First-principles data

When Ba6Mg2MnHfMo2O18 in I4/mmm is calculated with r2SCAN+U, the density ρ is 6.62 g/cm^3 and the energy above the convex hull of competing phases is 27 meV/atom.
We ran r²SCAN on InNiCu₂ in Cmcm and found that its total magnetic moment per atom is 0.00 μB per atom.
When CaGe2O5 (P-1) is measured, the volume is 11.35 Å³/atom (diffraction). We ran HSE on CaGe2O5 in P-1 and found that its cell volume per atom is 11.4 Å3/atom.
When the (1 1 1) facet of vacancy-ordered double perovskite HfCs₂I₆ (against: water) is calculated with band alignment in G0W0 (on r2SCAN's bands) (remark: about 0.5 eV more on a face of like energy), the depth of the G₀W₀ valence band maximum below the water oxidation level at pH 7 is 1.81 eV.
When the (1 7 2) facet of PbGe₆O₁₄ in C2/m is calculated with HSE06, as a correction to r2SCAN+rVV10, the HSE06 ionisation potential (IP) is 8.76 eV and the HSE06 electron affinity of the most stable surface is 6.05 eV.
When a He interstitial defect in Pd₂CaO₅ in Cmcm is calculated with r²SCAN, the ΔM_tot of the cell on adding one He atom is 0.00 μ_B.
When the (0 1 0) facet of Cd₂MgO₃ in Cmc2₁ is calculated with r²SCAN, the γ_surf is 1.09 J/m^2.
We ran r2SCAN+rVV10 on KNbSe2 in P63/mmc and found that its shear modulus is 43 GPa and its elastic modulus is 106 GPa.
When Na2MgRuH6 in Fm-3m is calculated with r²SCAN, the total magnetic moment per atom is 0.00 μB per atom.
When KSr₄Al₃B₆O₁₈ in R3̄ is calculated with r²SCAN, the density ρ is 3.85 g/cm^3, the energy above the convex hull of competing phases is 84 meV/atom and the energy of cohesion is 6.27 eV/atom.
We ran r²SCAN on NaSr4SiS4 in P-4b2 (no spin) and found that its formation energy per atom is -1.95 eV/atom.
When Sb incorporated on the Te sublattice in wurtzite BeTe in P6₃mc is calculated with the study of a defect in HSE06 (with r2SCAN+rVV10's lattice and size correction), the HSE06 acceptor ionisation energy of the defect, measured from the top of the valence band is 0.42 eV and the ionisation energy of the defect's deepest level with respect to the nearer band edge (HSE06) is 0.42 eV.
When AlGaMgON₂ in Cmc2₁ is calculated with HSE06 with spin-orbit coupling where it matters, at 300 K, the electron density-of-states effective mass (HSE06) is 0.27 m_0.
When Ga₇Pd₁₆Hf₆ in Fm3̄m is calculated with r²SCAN, the incompressibility is 170 GPa.
We ran a search for surface states (r2SCAN) on GaInTe₃ in Cc and found that its theoretical energy range of the band gap covered by surface states is 0.23 eV, its theoretical extent of occupied surface states into the band gap is 0.00 eV and its theoretical in-gap extent of unoccupied surface states below the bulk CBM is 0.23 eV.
We ran r²SCAN on La₂C₃N₆ in C2/m and found that its shear modulus is 30 GPa and its elastic modulus is 80 GPa.